Compound & Space group & Case & Method & Remark & Cell volume per atom [A^3/atom] & lab value \\
\hline
AlGa$_{2}$In$_{4}$P$_{7}$ & No. 160 & +1% uniaxial strain parallel to [1$\bar{1}$00] & DFT-PBEsol & - & 23.2 & - \\
SnBa$_{4}$Ge$_{3}$O$_{12}$ & No. 1 & - & hybrid DFT (HSE06) & - & 17.5 & - \\
MgPb4SSe4 & I4/m & +1% biaxial strain in the (001) plane & DFT (r2SCAN) & - & 27.8 & - \\
RhLa$_{3}$S$_{2}$ & No. 139 & - & hybrid DFT (HSE06) & - & 25.8 & - \\
Rh$_{4}$Mo & No. 139 & - & DFT-PBEsol & - & 13.8 & - \\
LaNaK$_{2}$F$_{6}$ & No. 124 & - & BLYP+D3 & - & 18.9 & - \\
YMnFeGe2 & I-4m2 & - & SevenNet-l3i5 (machine-learned potential) & - & 16.6 & - \\
LiNaCs$_{4}$B$_{2}$P$_{4}$ & No. 8 & - & DFT (LDA) & - & 27.8 & - \\
H$_{2}$CoO$_{2}$ & No. 164 & - & DFT (LDA) & - & 7.1 & - \\
PtCr$_{2}$WC & No. 123 & biaxially strained by +1% in the (001) plane & DFT-PBEsol & - & 12.3 & - \\
Fe$_{4}$Ti$_{3}$Mg & No. 166 & - & DFT-PBEsol & - & 12.5 & - \\
wurtzite CdS & No. 186 & - & DFT (LDA) & - & 23.7 & volume 25.12 Å³/atom (diffraction) \\
C$_{4}$H$_{21}$NO$_{6}$ & No. 11 & external pressure of 0.5 GPa & DFT (LDA) & doubtful: the cell isn't fully relaxed & 6.4 & C4H21NO6 (P21/m) at ambient pressure: volume 8.27 Å³/atom (100 K, diffraction) \\
Ti$_{2}$Si$_{3}$C$_{5}$ & No. 119 & - & DFT (r2SCAN) & - & 11.4 & - \\
GaMnGe & No. 129 & - & rSCAN & doubtful & 15.1 & - \\
3C-SiC & No. 216 & - & r2SCAN-L & - & 10.3 & volume 10.35 Å³/atom (diffraction) \\